MgZnW2O8 (P2), Mo substituting for W (site 2 of 2), 1 in 4; PBE; theoretical widest gap near the Fermi level: 2.795 eV; theoretical gap between filled and empty levels: 2.795 eV
triclinic LiAgAu$_2$I$_8$ (P-1), neutral missing I atom (v$_{\mathrm{I}}$) (next to 1 Au and 2 Li), supercell of 24 atoms; PBE+D3(BJ); theoretical widest gap near the Fermi level: 1.720 eV; theoretical gap between filled and empty levels: 0.000 eV
Al4AsP3 (P-43m); PBE; theoretical widest gap near the Fermi level: 1.309 eV; theoretical gap between filled and empty levels: 1.309 eV
α-CaAlF5 (C2/c), neutral Al vacancy, 28-atom cell; optB88-vdW; theoretical widest gap near the Fermi level: 5.890 eV; theoretical gap between filled and empty levels: 0.036 eV
monoclinic Y$_2$TaNbO$_8$ (C2), substitutional P on the O site (P$_{\mathrm{O}}$) (site 2 of 4), 6.25% P doping; HSE06@PBE; theoretical widest gap near the Fermi level: 1.778 eV; theoretical gap between filled and empty levels: 1.535 eV; net spin moment of the cell: 1 μB; largest spin moment on one atom: 0.264 μB
CrSBr (Pmmn), neutral Cr vacancy, 36-atom cell; HSEsol (remark: doubtful); theoretical widest gap near the Fermi level: 0.396 eV; theoretical gap between filled and empty levels: 0.396 eV; net spin moment of the cell: 30 μB; largest spin moment on one atom: 3.120 μB; vs experiment: undoped CrSBr (Pmmn): optical gap 1.34 eV (295 K, exciton resonance from polarised reflectance)
orthorhombic zirconium titanate (ZrTiO$_4$) (Pmma); PBE; theoretical widest gap near the Fermi level: 2.008 eV; theoretical gap between filled and empty levels: 2.008 eV; vs experiment: ZrTiO4 (alloy, Pbcn): band gap 3.65 eV (diffuse reflectance at room temperature)
B-type Sc2O3 (C2/m), N substituting for O (site 2 of 5), 1 in 18; PBE; theoretical widest gap near the Fermi level: 2.187 eV; theoretical gap between filled and empty levels: 0.665 eV; vs experiment: undoped Sc2O3 (bixbyite, Ia-3): band gap 6.3 eV
rhombohedral K$_4$ZnP$_2$ (R-3m), substitutional Se on the P site (Se$_{\mathrm{P}}$), on 1 of 8 sublattice sites; HSE06; theoretical widest gap near the Fermi level: 1.075 eV; theoretical gap between filled and empty levels: 0.000 eV; largest spin moment on one atom: 0.017 μB
trigonal MgZnO$_2$ (P3m1), neutral missing O atom (v$_{\mathrm{O}}$) (next to 1 Mg and 3 Zn), supercell of 36 atoms; PBE0@PBE; theoretical widest gap near the Fermi level: 3.793 eV; theoretical gap between filled and empty levels: 3.793 eV; vs experiment: Mg0.5Zn0.5O (alloy): band gap 4.5 eV (film, metastable solid solution)
orthorhombic Na$_2$BaSi$_4$ (Ima2), substitutional Sr on the Na site (Sr$_{\mathrm{Na}}$) (13-fold site), on 1 of 8 sublattice sites; PBE; theoretical widest gap near the Fermi level: 0.752 eV; theoretical gap between filled and empty levels: 0.000 eV
monoclinic W$_4$S$_5$Se$_3$ (Pm); HSE06; theoretical widest gap near the Fermi level: 1.475 eV; theoretical gap between filled and empty levels: 1.475 eV
trigonal LuYO$_3$ (P3m1), at a (0001) biaxial strain of +1%; PBEsol; theoretical widest gap near the Fermi level: 4.242 eV; theoretical gap between filled and empty levels: 4.242 eV
rhombohedral alumina (Al$_2$O$_3$) (R3m), neutral missing Al atom (v$_{\mathrm{Al}}$) (5-fold site), supercell of 35 atoms; r2SCAN+D3(BJ); theoretical widest gap near the Fermi level: 4.228 eV; theoretical gap between filled and empty levels: 0.000 eV; vs experiment: undoped Al2O3 (alpha (corundum), R-3c): optical gap 8.7 eV (optical absorption)
α-germanium nitride, substitutional O on the N site (O$_{\mathrm{N}}$) (site 2 of 4), on 1 of 16 sublattice sites; HSE06; theoretical widest gap near the Fermi level: 2.852 eV; theoretical gap between filled and empty levels: 0.000 eV
monoclinic WMo$_3$S$_5$Se$_3$ (Cm), neutral missing S atom (v$_{\mathrm{S}}$) (site 2 of 5), supercell of 24 atoms; HSE06@PBE; theoretical widest gap near the Fermi level: 0.648 eV; theoretical gap between filled and empty levels: 0.648 eV
monoclinic Zn$_5$S$_3$Se$_2$ (Cm); PBE; theoretical widest gap near the Fermi level: 1.498 eV; theoretical gap between filled and empty levels: 1.498 eV
Ga4Te3Se (P3m1), under +2.25% of biaxial strain in the (0001) plane; PBE; theoretical widest gap near the Fermi level: 0.201 eV; theoretical gap between filled and empty levels: 0.201 eV
hexagonal MoSSe (P-6m2), substitutional Sb on the Se site (Sb$_{\mathrm{Se}}$), on 1 of 8 sublattice sites; HSE06; theoretical widest gap near the Fermi level: 0.721 eV; theoretical gap between filled and empty levels: 0.000 eV; vs experiment: MoSSe (Janus 1H monolayer, P3m1): optical gap 1.75 eV (monolayer, 77 K, photoluminescence)
tetragonal Sr$_2$SeS (P4/nmm); PBE; theoretical widest gap near the Fermi level: 2.204 eV; theoretical gap between filled and empty levels: 2.204 eV
stishovite (silica), at a (001) biaxial strain of -3.6%; r2SCAN+D4; theoretical widest gap near the Fermi level: 6.605 eV; theoretical gap between filled and empty levels: 6.605 eV; vs experiment: unstrained SiO2 (P42/mnm): optical gap 8.75 eV (single crystal, 290 K, optical absorption threshold)
6H-silicon carbide, substitutional N on the C site (N$_{\mathrm{C}}$) (site 2 of 3), on 1 of 24 sublattice sites; HSE06; theoretical widest gap near the Fermi level: 2.085 eV; theoretical gap between filled and empty levels: 0.000 eV; vs experiment: undoped SiC (6H, P63mc): band gap 3.0 eV (298 K)
tetragonal Cd$_2$ZnTe$_3$ (I-4m2), substitutional Ga on the Zn site (Ga$_{\mathrm{Zn}}$), on 1 of 5 sublattice sites; mBJ; theoretical widest gap near the Fermi level: 1.499 eV; theoretical gap between filled and empty levels: 0.000 eV
cubic Ba$_2$ZrSnO$_6$ (Fm-3m), neutral missing Ba atom (v$_{\mathrm{Ba}}$), supercell of 40 atoms; r2SCAN; theoretical widest gap near the Fermi level: 4.348 eV; theoretical gap between filled and empty levels: 0.000 eV; vs experiment: undoped BaZr0.5Sn0.5O3 (alloy, Pm-3m): band gap 4.2 eV (UV-vis diffuse reflectance at room temperature)
Al3BiAsSb (P3m1), Ga substituting for Al (next to 1 As and 3 Sb), 1 in 12; HSE06; theoretical widest gap near the Fermi level: 0.544 eV; theoretical gap between filled and empty levels: 0.544 eV
triclinic Al$_2$Ga$_4$P$_3$As$_3$ (P1); LDA; theoretical widest gap near the Fermi level: 1.277 eV; theoretical gap between filled and empty levels: 1.277 eV
monoclinic Cd$_4$ZnTe$_5$ (Cm); PBEsol+D3; theoretical widest gap near the Fermi level: 0.662 eV; theoretical gap between filled and empty levels: 0.662 eV; vs experiment: Cd0.8Zn0.2Te (alloy, F-43m): optical gap 1.57 eV (300 K, transmission cut-on energy, optical transmission)
monoclinic Cu$_2$InAlO$_4$ (C2/m), -0.5% biaxial strain in the (001) plane, indexed on the ordered cell; PBE; theoretical widest gap near the Fermi level: 0.849 eV; theoretical gap between filled and empty levels: 0.849 eV
ScGaAl2O6 (Cm); revPBE; theoretical widest gap near the Fermi level: 3.894 eV; theoretical gap between filled and empty levels: 3.894 eV
trigonal InGaAlP$_3$ (P3m1), neutral Al-on-Ga antisite defect (Al$_{\mathrm{Ga}}$) (site 1 of 2), supercell of 36 atoms; PBEsol; theoretical widest gap near the Fermi level: 0.852 eV; theoretical gap between filled and empty levels: 0.852 eV
Ta2O5 (Pmmn), Cl substituting for O (site 3 of 3), 10% Cl; HSE06 (remark: doubtful: the moment doesn't fit the electron count, so bands are partly filled on this k-mesh); theoretical widest gap near the Fermi level: 3.375 eV; theoretical gap between filled and empty levels: 0.000 eV; net spin moment of the cell: 0.737 μB; largest spin moment on one atom: 0.297 μB; vs experiment: undoped Ta2O5 (phase not stated): band gap 4.0 eV
rhombohedral CsRbO$_6$Cl$_2$ (R3m), substitutional Te on the Cl site (Te$_{\mathrm{Cl}}$) (site 2 of 2), on 1 of 6 sublattice sites; HSE06@PBE; theoretical widest gap near the Fermi level: 4.331 eV; theoretical gap between filled and empty levels: 1.749 eV; net spin moment of the cell: 1 μB; largest spin moment on one atom: 0.144 μB